1. Mn$_{3}$Li$_{5}$F$_{12}$ [P1, no. 1], element: Li: r2SCAN+U calculated electronic band gap of the fully Li-deintercalated structure 0.00 eV
2. Zn$_{4}$Ni$_{2}$Ba$_{13}$ [Immm, no. 71]: r²SCAN formation enthalpy -0.03 eV atom⁻¹
3. CaB2O4 [C2]: HSE06 calculated minimum vertical gap between the valence and conduction bands 8.21 eV
4. CoCs$_{2}$O$_{3}$ [C2/m, no. 12], transition: Néel: r2SCAN+U fit to orders Weiss constant from a fit to ordered spin states -1199 K, magnon band width W$_{mag}$ (fit to spin configurations) 114 meV, magnon velocity from energy mapping 51.9 km/s
5. SnGaHgCs [Pnma, no. 62]: r²SCAN formation enthalpy -0.18 eV atom⁻¹
6. VBa$_{3}$N$_{3}$ [P6$_{3}$/m, no. 176]: r²SCAN formation enthalpy -1.02 eV atom⁻¹
7. EuAlO(BO3) [P-6]: r²SCAN calculated VBM–CBM gap 0.67 eV
8. Sr2LaTaO6 [P21/c]: r2SCAN+rVV10 calculated VBM–CBM gap 4.30 eV
9. LuHf2TaO8 [Fmm2]: r²SCAN total magnetic moment per atom 0.00 Bohr magnetons per atom
10. Ho4Sc2O9 [C2/m]: r²SCAN (remark: 4f levels left out) calculated VBM–CBM gap 4.24 eV
11. SnNa$_{2}$Ge$_{2}$O$_{7}$ [C2/c, no. 15]: r²SCAN volumetric mass density 4.71 g/cm³, signed distance to the hull of all other phases (positive above) -4 meV atom⁻¹, cohesive energy 4.67 eV atom⁻¹
12. santarosaite (copper(II) metaborate): r²SCAN mean discharge potential against lithium with a lower cut-off of 1.5 V 2.93 V, specific capacity for lithium down to 1.5 V 359 mAh/g, volumetric change when discharged against lithium to a 1.5 V cut-off 11 %, fraction of the capacity that full reduction of Cu could account for 100 %
13. SrHfO3 [Pnma]: r2SCANh total magnetic moment per atom 0.00 Bohr magnetons per atom
14. Li5Ga2Al3O10 [P-1]: r²SCAN volumetric mass density 4.14 g/cm³, cohesive energy 5.28 eV atom⁻¹
15. monoclinic MnLi$_{2}$O$_{3}$, double counting: following, kelvin: 600: PBEsol+DMFT at 600 K, paramagnetic DMFT band gap in the paramagnetic phase 2.5 eV, largest long-lived local moment along one axis in paramagnetic DMFT 2.9 μ_B, largest equal-time local moment ⟨m_z²⟩^(1/2) from dynamical mean-field theory (DMFT) 3.15 μ_B; vs measured: MnLi2O3 (C2/m): band gap = 2.17 eV (powder, diffuse reflectance)
16. AgNiZr$_{4}$ [I422, no. 97]: r²SCAN G 15 GPa, Young's modulus of elasticity 43 GPa